First-principles data

Q: What does BEEF-vdW give for Zn substituting for Sb in a sheet of SbBO3 (1 out of 6) (remark: doubtful)?
A: The total magnetization of the cell is 0.167 μ_B and the largest local spin magnetic moment μ_spin is 0.034 μ_B.

Q: What does r²SCAN give for Fe substituting for W in ZrNbW4 [F-43m] (1 out of 16)?
A: The N(E) within ~0.4 eV of E_F is 0.651 states/eV per atom.

Q: What does GGA-PBEsol give for TiNiGa [P-62m]?
A: The volume per atom is 13 A^3/atom.
When it is measured, the volume is 14.08 Å³/atom (diffraction).

Q: What does LDA give for Ti8C3N2 [C2/m]?
A: The N(E) within ~0.4 eV of E_F is 0.483 states/eV per atom.